Calculated properties

| Crystal | Case | measured | Method | V/N [Å³ per atom] |
|---|---|---|---|---|
| MgGeO3 ilmenite | -0.5% uniaxial deformation along [1-100] | unstrained MgGeO3 (R-3): volume 9.67 Å³/atom (diffraction) | HSE | 10 |